DFT results

We ran hybrid DFT (HSE06) on triclinic Ga9As8N (P1, #1) and found that its theoretical band-gap energy is 0.73 eV.

As measured, Th2S3 (Pnma) has a formation enthalpy of -1083.7 kJ/mol (298 K). We ran r2SCAN+rVV10 on orthorhombic Th2S3 (thorium sesquisulfide) (Pnma, #62) and found that its formation energy is -2.25 eV atom⁻¹.

When Sc3Ni4Ge4 (Immm) is calculated with DFT (r2SCAN), the formation energy is -0.76 eV atom⁻¹.

We ran DFT (r2SCAN) on MnSn4 (I4/mmm) and found that its modulus of rigidity (G) is 26 GPa and its Young's modulus E is 67 GPa.

We ran r2SCAN+rVV10 on cubic Na3SbTe3 (P213, #198) and found that its density ρ is 4.40 g/cm3, its decomposition energy ΔE_d (compound minus competing phases) is 9 meV atom⁻¹ and its atomization energy per atom is 2.73 eV atom⁻¹.

We ran a hydrogen-like model (on r2SCAN's band mass) on the Li_Be defect in cubic ZnBe3Se4 (P-43m, #215) (remark: a hydrogen-like estimate) and found that its deepest defect energy level (above the VBM or below the CBM, whichever is closer) is 0.19 eV and its acceptor transition level relative to the valence band maximum is 0.19 eV.

When cubic LaAlO3 (Pm-3m) is calculated with r2SCAN, for its lowest face, the surface energy is 1.63 J/m2 and the surface ionization energy is 6.50 eV.

We ran DFT (r2SCAN) on triclinic AsTeS2 (P1, #1) and found that its density ρ is 3.49 g/cm3 and its decomposition energy ΔE_d (compound minus competing phases) is 49 meV atom⁻¹.

When CaTh3N4 (P63/mmc) (no spin) is calculated with DFT (r2SCAN), the formation energy is -1.64 eV atom⁻¹.

Measurements on Yb2InGe2 (P4/mbm) find a volume of 22.30 Å³/atom (120 K, diffraction). We ran r2SCAN+rVV10 on tetragonal Yb2InGe2 (P4/mbm, #127) and found that its average volume per atom is 22.2 Å3/atom.

When triclinic In17ReSe27 (P1, #1) is calculated with r2SCAN+rVV10, the magnetic moment is 0.00 μB per atom.

We ran QSGW on tetragonal Mg2CdZnO4 (I-42m, #121) and found that its theoretical band-gap energy is 5.26 eV.